Calculated properties

Task: estimate the r²SCAN+rVV10 result for monoclinic AgBi6S9 (space group C2/m).
Answer: volume per atom 25.1 Å3/atom
As measured, it has a volume of 25.48 Å³/atom (diffraction).